Simulation summary

With GGA-PBE, we obtain for L12 Au3Li(111) (4.6 Å thin film) (remark: doubtful) a density of states within about 0.2 eV of the Fermi level of 0.242 states/eV per atom.
Calculations on manganese aluminum boride MAB phase with DFT-LDA yield a density of states within about 0.2 eV of the Fermi level of 0.537 states/eV per atom, a spin polarisation near the Fermi level of 22.10 % and a largest spin moment on one atom of 0.405 μB. When Mn2AlB2 (Cmmm) is measured, the ordered moment is 0.71 μB (for Mn, at 1.6 K, by neutron diffraction).
Calculations on Hf2CO(10-10) (R-3m, #166) (4.7 Å thin film) with GGA-PBEsol yield a density of states within about 0.2 eV of the Fermi level of 0.463 states/eV per atom.
Calculations on the (100) surface of TiMoGe2Si2 (C2) (8.4 Å film) with GGA-PBEsol yield a density of states within about 0.2 eV of the Fermi level of 0.552 states/eV per atom.
With DFT-LDA, we obtain for the (100) surface of TiCoSi (Pnma) (6.1 Å film) a density of states within about 0.2 eV of the Fermi level of 0.905 states/eV per atom.
With RPBE, we obtain for B2 cobalt aluminide(110) (22.2 Å thin film) a density of states within about 0.2 eV of the Fermi level of 0.483 states/eV per atom.
With GGA-PBEsol, we obtain for Nb2Mo3(110) (I4/mmm, #139) (6.7 Å thin film) a density of states within about 0.2 eV of the Fermi level of 1.089 states/eV per atom.
With r²SCAN, we obtain for the (111) surface of L12 AuCu3 (Pm-3m) (6.4 Å film) (remark: doubtful) a density of states within about 0.2 eV of the Fermi level of 0.481 states/eV per atom.
Calculations on RuIr (P-6m2, #187) with BLYP yield a density of states within about 0.2 eV of the Fermi level of 0.885 states/eV per atom and a mean Fermi velocity of 5.614 10⁵ m/s.
Calculations on TiMoSi4 (F222, #22) with AM05 yield a density of states within about 0.2 eV of the Fermi level of 0.366 states/eV per atom.
Calculations on an isolated sheet of Fe2PCl (P4mm, #99) (number of layers: 2) with DFT-LDA yield a density of states within about 0.2 eV of the Fermi level of 0.615 states/eV per atom, a spin polarisation near the Fermi level of 1.65 % and a largest spin moment on one atom of 2.418 μB.
Calculations on W2MoSi6(110) (I4/mmm, #139) (6.8 Å thin film) with GGA-PBEsol yield a density of states within about 0.2 eV of the Fermi level of 0.654 states/eV per atom.
With GGA-PBEsol, we obtain for a (100) film of TiGa3 (about 8 Å thick, with Al for the outermost Ga) a density of states within about 0.2 eV of the Fermi level of 0.739 states/eV per atom.
Calculations on copper diselenide(010) (Pnnm, #58) (15.6 Å thin film) with GGA-PBEsol yield a density of states within about 0.2 eV of the Fermi level of 0.556 states/eV per atom.
Calculations on HfVNiSi2 (I-4m2, #119) with GGA-PBEsol yield a density of states within about 0.2 eV of the Fermi level of 0.948 states/eV per atom.
With GGA-PBEsol, we obtain for a (0001)-cut slab of MgAl2 (around 7 Å thick, {111} surface in the parent cubic setting, substitutional Tl on the outermost Al sites) a density of states within about 0.2 eV of the Fermi level of 0.423 states/eV per atom.
Calculations on PtCdSb3 (I4mm, #107) with GGA-PBE yield a density of states within about 0.2 eV of the Fermi level of 0.501 states/eV per atom.
Calculations on a (100)-cut slab of IrCo2Ni (approximately 10 Å in thickness, {100}-oriented in the parent tetragonal frame, platinum in place of the outermost cobalt) with GGA-PBE yield a density of states within about 0.2 eV of the Fermi level of 1.379 states/eV per atom, a spin polarisation near the Fermi level of -33.99 % and a largest spin moment on one atom of 1.820 μB.
Calculations on YAuGe(11-20) (P63mc, #186) (4.5 Å thin film) with GGA-PBE (remark: doubtful) yield a density of states within about 0.2 eV of the Fermi level of 0.319 states/eV per atom.
Calculations on the (001) surface of ZrGe (Fm-3m) (16.2 Å film) with DFT-LDA yield a density of states within about 0.2 eV of the Fermi level of 0.212 states/eV per atom.
With GGA-PBEsol, we obtain for fcc cobalt(001) (8.8 Å thin film) a density of states within about 0.2 eV of the Fermi level of 1.177 states/eV per atom, a spin polarisation near the Fermi level of -75.47 % and a largest spin moment on one atom of 1.823 μB.
With GGA-PBEsol, we obtain for Li2ScAg2(110) (C2/m, #12) (10.4 Å thin film) a density of states within about 0.2 eV of the Fermi level of 0.561 states/eV per atom.
Calculations on the (110) surface of HfTaNbC3 (I4mm) (9.0 Å film) with GGA-PBEsol yield a density of states within about 0.2 eV of the Fermi level of 0.236 states/eV per atom.
Calculations on RuIr2NiAl4(10-10) (R-3m, #166) (6.0 Å thin film) with GGA-PBEsol yield a density of states within about 0.2 eV of the Fermi level of 0.465 states/eV per atom.
With GGA-PBE, we obtain for C54-titanium disilicide(001) (4.3 Å thin film) a density of states within about 0.2 eV of the Fermi level of 0.782 states/eV per atom.
With GGA-PBE, we obtain for VW(100) (Cmmm, #65) (6.2 Å thin film) a density of states within about 0.2 eV of the Fermi level of 1.911 states/eV per atom.
Calculations on Co3Au(111) (Pm-3m, #221) (8.4 Å thin film) with GGA-PBE (remark: doubtful) yield a density of states within about 0.2 eV of the Fermi level of 0.873 states/eV per atom and a spin polarisation near the Fermi level of -52.90 %.
With r²SCAN, we obtain for the (001) surface of NbWTi2O8 (Immm) (6.8 Å film) a density of states within about 0.2 eV of the Fermi level of 0.931 states/eV per atom.
With GGA-PBEsol, we obtain for Co2NiSi6(100) (Immm, #71) (5.7 Å thin film) a density of states within about 0.2 eV of the Fermi level of 0.494 states/eV per atom.
With GGA-PBEsol, we obtain for the (0001) surface of Li3Ag (P63/mmc) (9.3 Å film) (remark: doubtful) a density of states within about 0.2 eV of the Fermi level of 0.243 states/eV per atom.
With GGA-PBE, we obtain for a (100)-cut slab of tricopper silicide (thickness of about 7 Å, with substitution of the outermost Cu by Zn) a density of states within about 0.2 eV of the Fermi level of 0.255 states/eV per atom.
Calculations on titanium nitride with DFT-LDA yield a density of states within about 0.2 eV of the Fermi level of 0.396 states/eV per atom and a mean Fermi velocity of 7.381 10⁵ m/s.